Calculated properties

| crystal | space group | case | method | remark | result | lab value |
|---|---|---|---|---|---|---|
| Li2HfF6 | P-31m | (11-20) surface, 5.0 Å film | WC | doubtful: it includes the strain energy of another functional's geometry | specific surface energy 0.52 J/m2 | - |
| AgCu intermetallic | P3m1 | (11$\bar{2}$0)-oriented surface, 6.9 Å film | DFT (LDA) | - | electron work function 4.70 eV | - |
| MoPt2-type VPt$_{2}$(100) slab | - | 9.6 Å film | DFT-PBE | - | electron work function 4.68 eV | - |
| Mo$_{4}$S$_{7}$Se | P3m1 | - | PBE+D3(BJ) | - | calculated largest spacing between adjacent energy levels near the Fermi level 0.626 eV; calculated E$_{gap}$ (HOMO-LUMO) 0.626 eV | - |
| MgZn$_{5}$O$_{6}$ (magnesium zinc oxide) | Cm | Fe on the Zn site (site 3 of 5), 20% Fe | DFT-r2SCAN | doubtful: the moment doesn't fit the electron count, so bands are partly filled on this k-mesh | total spin moment per cell 4.154 μ_B; highest spin magnetic moment among all atomic sites 3.324 μ_B | - |
| Hf2Sn2Se5S3 | - | sheet | SCAN | doubtful: it includes the strain energy of another functional's geometry | formation energy from the elements -0.92 eV per atom | - |
| FeCoP | Pnma | - | DFT-PBEsol | - | magnetization M 0.67 μB per atom | - |
| clausthalite (lead monoselenide) | - | - | DFT-PBEsol | - | formation energy from the elements -0.54 eV per atom | formation enthalpy -99.2 kJ/mol, or -0.514 eV per atom (give or take 0.031, by oxide-melt solution calorimetry) |
| CdHgZn$_{2}$S$_{4}$ (cadmium mercury zinc sulfide) | P3m1 | - | DFT-r2SCAN | - | mean atomic volume 22.6 Å3/atom | - |
| LiNbO3-type lithium metatantalate(11$\bar{2}$0) slab | - | 10.3 Å film | DFT-PBE | - | conduction band minimum below the vacuum level 3.26 eV | - |
| Na4Mg4SbP3 | Cm | - | DFT-PBEsol | - | formation energy from the elements -0.40 eV per atom | - |
| MoSeTe | R3m | - | DFT (LDA) | - | conduction-band effective mass 0.49 m0 | - |